First-principles data

[r²SCAN+rVV10] palmierite-type barium orthovanadate (10-11): surface energy σ = 0.81 J m-2
[PBEsol, with the gap widened to HSE06's] rhombohedral Al4C3 (R-3m), carriers: electrons: ε∞ (scissor-corrected to the HSE06 gap) = 7.1, static dielectric constant ε0 with a scissor correction to the HSE06 gap = 15.8
[r2SCAN meta-GGA] BaFe2Al9 (#191): bulk elastic modulus = 79 GPa; vs measured: bulk modulus 75 GPa (295 K, synchrotron powder XRD to 7 GPa)
[r²SCAN+U] Sr4Mg3BeCo4(PO4)8 (#1): highest magnetic moment on any atom = 2.59 Bohr magnetons, spontaneous magnetization = 0.00 T, energy of the lowest non-ferromagnetic order relative to the ferromagnetic state = -1 meV per magnetic atom